monoclinic FeNbO4 (P2/c): calculated and measured properties

Band gap
- calculated, HSE06: 3.57 eV
- calculated, mBJ: 1.90 eV
- calculated, r2SCAN: 1.75 eV
- calculated, LDA+U: 1.62 eV
- calculated, PBE: 0.88 eV
- calculated, GW (G0W0@r²SCAN): 2.96 eV
- calculated, r²SCAN+U: 2.59 eV
- calculated, r²SCAN+rVV10: 1.93 eV
- expt.: 2.04 eV (optical gap, monoclinic, powder, diffuse reflectance)

Volume
- calculated, r2SCAN: 10.9 Å³/atom
- calculated, HSE06: 10.82 Å³/atom
- calculated, PBE: 11.15 Å³/atom
- calculated, MACE-MPA-0 (machine-learned potential): 11.42 Å³/atom
- calculated, r²SCAN+rVV10: 10.79 Å³/atom
- calculated, PBEsol: 10.8 Å³/atom
- calculated, r²SCAN+U: 10.94 Å³/atom
- expt.: 10.82 Å³/atom (diffraction)

Highest zone-center phonon (calculated without LO-TO splitting)
- calculated, r²SCAN+U: 807 cm⁻¹
- expt.: 818 cm⁻¹ (monoclinic, Ag, highest Raman-active mode, Raman spectroscopy)

Curie-Weiss temperature
- calculated, r²SCAN+U: -72 K
- expt.: -122 K (monoclinic, fit above 60 K, minor α-Fe2O3 impurity, Curie-Weiss fit)